At the r2SCAN level, La2Fe4AsPN2 (Amm2) (spins ferromagnetic) shows a magnetic moment of 0.93 μ_B/atom.
At the PBEsol level, rhombohedral Zr2VAl3 (R-3m, No. 166) (nonmagnetic calculation) shows a DOS near E_F (about ±0.4 eV) of 0.905 states/eV per atom and a relative energy vs. FM start of 0.00 meV per V atom.
According to r²SCAN+rVV10, trigonal ordered In0.25Ga0.75P (P3m1, No. 156) (ε_biax = -1% in the (10-10) plane) has a c-axis lattice parameter of 12.81 angstrom, a mass per unit volume of 4.413 g/cc, an average distance from each atom to its closest neighbor of 2.361 angstrom, a shortest center-to-vertex distance in the In coordination polyhedron of 2.461 angstrom, a longest In bond length in the first coordination shell of 2.520 angstrom and an out-of-plane strain normal to (10-10) of 0.609 %.
At the PET-MAD-S 1.6 (machine-learned potential) level, tetragonal Cd4AgAl3 (P4/mmm, No. 123) shows a stiffness matrix element C44 of 12.82 GPa, an isotropic Poisson ratio (VRH) of 0.382, a longitudinal sound velocity v_l (polycrystalline) of 3.760 km s⁻¹, a transverse elastic wave velocity in the polycrystal of 1.645 km s⁻¹ and an elastic Debye temperature θ_D of 207.2 K.
According to PBEsol, tetragonal MnCu3Te4 (P-42m, No. 111) (using the MnFe3Te4 cell parameters) has an average distance from each atom to its closest neighbor of 2.522 angstrom and an average distance from the Cu site to its first coordination shell of 2.552 angstrom.
At the PBEsol0 level, Ba3Sc4O9 (R-3) (-3% biaxial strain in the (0001) plane) shows a calculated E_g^dir of 5.832 eV.
In the lab, Ar (solid, Fm-3m) at ambient pressure shows an electron mass of 0.45 m_e (from Wannier series of CH3I impurity, impurity exciton spectra). At the MS1 level, hexagonal close-packed Ar (pressure: 4 GPa) shows an electron effective mass of 0.50 m₀.
According to optB88-vdW, rhombohedral Ba2PtCu (R3m, No. 160) has a calculated VBM–CBM gap of 0.00 eV.
According to LDA, orthorhombic Sc2CrAuC (Cmmm, No. 65) (up-up-down magnetic order) has a calculated VBM–CBM gap of 0.00 eV.
According to HSE06, CsHgScCl6 (P312) has a calculated E_g^dir of 3.991 eV, a Hill-averaged shear modulus G_H of 4.34 GPa, an E_VRH of 11.86 GPa, a stiffness matrix element C11 of 27.88 GPa, a stiffness matrix element C12 of 17.42 GPa and a stiffness matrix element C13 of 10.07 GPa.
According to PBEsol, rhombohedral ordered AuAl0.5Ga0.5O2 (R-3m, No. 166) (using the Ag2AlGaO4 cell parameters) has a calculated VBM–CBM gap of 0.15 eV.
According to r2SCAN, tetragonal AgNaIn2Te4 (I-4, No. 82) has a mass per unit volume of 5.005 g/cc, an average distance from each atom to its closest neighbor of 2.838 angstrom, a lattice constant a of 6.746 angstrom, a c-axis lattice parameter of 12.70 angstrom and an average distance from the Na site to its 4 nearest neighbors of 3.007 angstrom.
At the HSE06 level, NaBe2Zn2P3 (R3m) (R3m order with 50% unlike pairs) shows a formation energy from the elements of -0.31 eV atom⁻¹.
As measured, NaYO2 (C2/c) has a volume of 13.62 Å³/atom (diffraction). According to r²SCAN+rVV10, rhombohedral NaYO2 (R-3m, No. 166) has a cell volume per atom of 13.6 Å^3/atom.
At the PBEsol level, orthorhombic Nb6Mo5Ni (Immm, No. 71) shows a cell volume per atom of 16.0 Å^3/atom.
According to SevenNet-0 (machine-learned potential), Sn2Zr2O (P4/mmm) (remark: doubtful: the cell is unstable against strain in DFT) has a stiffness matrix element C44 of 24.59 GPa, an isotropic Poisson ratio (VRH) of 0.330, a longitudinal sound velocity v_l (polycrystalline) of 4.367 km s⁻¹, a transverse elastic wave velocity in the polycrystal of 2.198 km s⁻¹ and an elastic Debye temperature θ_D of 274.1 K.
As measured, C6H5I2N (P212121) has a volume of 14.58 Å³/atom (200 K, diffraction). At the r²SCAN+D3(BJ)-ATM level, orthorhombic C6H5I2N (P212121, No. 19) shows a cell volume per atom of 14.5 Å^3/atom.
At the r2SCAN level, orthorhombic Sr2CoAuIn4 (Amm2, No. 38) shows a formation energy from the elements of -0.39 eV atom⁻¹.
At the HSE06 level, tetragonal Y3PtAg2 (P4/mmm, No. 123) (remark: doubtful: it includes the strain energy of another functional's geometry) shows a formation energy from the elements of -0.69 eV atom⁻¹.
According to HSE06, monoclinic Ni3PdTe8 (C2/m, No. 12) has a DOS near E_F (about ±0.4 eV) of 0.390 states/eV per atom.
At the HSE06+D3 level, orthorhombic PbH3Br (Cmc21, No. 36) (pressure: 2.5 GPa) (remark: doubtful) shows a m_h* (harmonic average over directions) of 0.865 m₀.
According to PBEsol, Cu4NiAl5 (P4/mmm) has an incompressibility of 140 GPa.
At the PBEsol level, tetragonal CsRb2ReO4 (I-4, No. 82) (remark: doubtful) shows an electron effective mass of 2.29 m₀.
At the HSE06 level, Ag2YGaGeO6 (C2) (at 6 GPa) shows a longest Ge bond length in the first coordination shell of 1.937 angstrom and a ΔV/V of -7.387 %.